DFT results

Within vdW-DF-cx, MnFeNi (space group Imm2) (+2.4% biaxial strain in the (001) plane, other dimensions held) (remark: doubtful) is found to have an average band velocity magnitude at EF of 2.136 10⁵ m/s.
CuAl (space group R-3m) was studied in r2SCAN (remark: doubtful), where its average band velocity magnitude at EF equals 8.023 10⁵ m/s.
Zn2FeLa (space group P4/mmm) was studied in RPBE (remark: not the ground state), where its average band velocity magnitude at EF equals 2.692 10⁵ m/s, its spin polarisation in the vicinity of the Fermi level equals -43.72 % and its largest on-site spin moment equals 2.364 Bohr magnetons.
Within PBE, WC-type VN (space group P-6m2) is found to have an average band velocity magnitude at EF of 2.505 10⁵ m/s.
AlCd3 (space group P4/mmm) (keeping the Ga3Al lattice) was studied in SCAN (remark: doubtful), where its average band velocity magnitude at EF equals 11.76 10⁵ m/s.
Within LDA, AgAsO2 (space group P4mm) (keeping the AgSbO2 lattice) is found to have an average band velocity magnitude at EF of 2.301 10⁵ m/s.
Within PBEsol, Ag (space group Fm-3m) is found to have an average band velocity magnitude at EF of 14.12 10⁵ m/s, a polycrystalline shear modulus in the Voigt-Reuss-Hill approximation of 35.92 GPa, an aggregate Young's modulus Y (VRH) of 97.96 GPa, a C11 of 145.1 GPa, a C12 of 106.8 GPa and a C44 of 54.68 GPa. Measurements on Ag (Fm-3m) find a shear modulus of 30.3 GPa (fcc), a Young's modulus of 75.8 GPa (298 K), a C11 of 124 GPa (single crystal, 300 K), a C12 of 93.67 GPa (single crystal, 293 K, adiabatic) and a C44 of 46.1 GPa (A1, single crystal, 298 K, adiabatic).
PtCu (space group P4/mmm) (under 4.5 GPa pressure) was studied in PBE, where its average band velocity magnitude at EF equals 4.179 10⁵ m/s.
ScCuAsCl (space group R3m) was studied in r2SCAN+D3(BJ), where its average band velocity magnitude at EF equals 3.801 10⁵ m/s, its spin polarisation in the vicinity of the Fermi level equals 39.90 % and its largest on-site spin moment equals 0.226 Bohr magnetons.
Within PBEsol, VSiC2 (space group P3m1) is found to have an average band velocity magnitude at EF of 2.336 10⁵ m/s, a spin polarisation in the vicinity of the Fermi level of -7.03 % and a largest on-site spin moment of 0.193 Bohr magnetons.
B2 IrAl (space group Pm-3m) was studied in r2SCAN, where its average band velocity magnitude at EF equals 5.043 10⁵ m/s, its polycrystalline shear modulus in the Voigt-Reuss-Hill approximation equals 110.2 GPa, its aggregate Young's modulus Y (VRH) equals 288.9 GPa, its C11 equals 353.5 GPa, its C12 equals 204.2 GPa and its C44 equals 143.2 GPa.
InAuSe2 (space group P3m1) was studied in PBE+D3(BJ) (remark: doubtful), where its average band velocity magnitude at EF equals 3.745 10⁵ m/s.
Al2CuCo (space group P4/mmm) (under 2 GPa pressure) was studied in PBE (remark: doubtful), where its average band velocity magnitude at EF equals 5.897 10⁵ m/s.
Within RPBE, PbVN2 (space group R-3m) (at 8 GPa) is found to have an average band velocity magnitude at EF of 4.273 10⁵ m/s.
Within PBEsol, hcp yttrium (space group P63/mmc) is found to have an average band velocity magnitude at EF of 2.645 10⁵ m/s.
NiPtCoMn (space group Pmmm) (-0.75% (100) biaxial strain) was studied in PBEsol, where its average band velocity magnitude at EF equals 2.582 10⁵ m/s, its largest on-site spin moment equals 2.761 Bohr magnetons, its ΔE vs. the undeformed cell equals 1.519 meV per atom and its average of the two in-plane principal stresses (tension taken as positive) equals -2.734 GPa.
Ti (space group P6/mmm) (at 4 GPa) was studied in PBE, where its average band velocity magnitude at EF equals 2.307 10⁵ m/s.
RuHfN2 (space group P3m1) (keeping the HfNbN2 lattice) was studied in LDA, where its average band velocity magnitude at EF equals 2.335 10⁵ m/s.
AgMo (space group R-3m) was studied in PW91 (remark: doubtful), where its average band velocity magnitude at EF equals 6.110 10⁵ m/s.
RuCo (space group P63/mmc) was studied in PBEsol (remark: doubtful), where its average band velocity magnitude at EF equals 3.155 10⁵ m/s.
TaScLi2 (space group Pmm2) was studied in r2SCAN, where its average band velocity magnitude at EF equals 3.562 10⁵ m/s.
Within r2SCAN+rVV10, In3Ag (space group Immm) (remark: doubtful) is found to have an average band velocity magnitude at EF of 11.51 10⁵ m/s.
HfMoN2 (space group P-3m1) (-1% biaxial strain in the (11-20) plane) was studied in PBE (remark: doubtful), where its average band velocity magnitude at EF equals 3.394 10⁵ m/s.
Within PBE, TlAlNP (space group R3m) (at 3 GPa) (remark: doubtful) is found to have an average band velocity magnitude at EF of 7.808 10⁵ m/s.
InFeCo2 (space group Fm-3m) (keeping the Co2FeAl lattice) was studied in LDA, where its average band velocity magnitude at EF equals 5.742 10⁵ m/s and its largest on-site spin moment equals 2.790 Bohr magnetons.
Within WC, SnHg3 (space group C2/m) is found to have an average band velocity magnitude at EF of 10.64 10⁵ m/s.
MoSiC2 (space group P3m1) was studied in PBEsol, where its average band velocity magnitude at EF equals 3.589 10⁵ m/s, its polycrystalline shear modulus in the Voigt-Reuss-Hill approximation equals 101.3 GPa, its aggregate Young's modulus Y (VRH) equals 264.2 GPa, its C11 equals 373.4 GPa, its C12 equals 149.1 GPa and its C13 equals 129.8 GPa.
ZrCl (space group R-3m) was studied in LDA (VWN), where its average band velocity magnitude at EF equals 2.376 10⁵ m/s.
ordered TiSi0.5Ge0.5 (space group P-6m2) ((11-20) in-plane biaxial strain of +2%, no out-of-plane cell relaxation) was studied in PBEsol, where its average band velocity magnitude at EF equals 2.915 10⁵ m/s, its ΔE vs. the undeformed cell equals 11.00 meV per atom and its average of the two in-plane principal stresses (tension taken as positive) equals 5.164 GPa.
GaAuTe2 (space group R3m) (keeping the AuInTe2 lattice) was studied in PBE, where its average band velocity magnitude at EF equals 3.514 10⁵ m/s.
Within LDA, VTaSi2 (space group Cmmm) is found to have an average band velocity magnitude at EF of 5.114 10⁵ m/s.
AlB2-type holmium diboride was studied in PBE, where its average band velocity magnitude at EF equals 2.634 10⁵ m/s and its largest on-site spin moment equals 3.779 Bohr magnetons.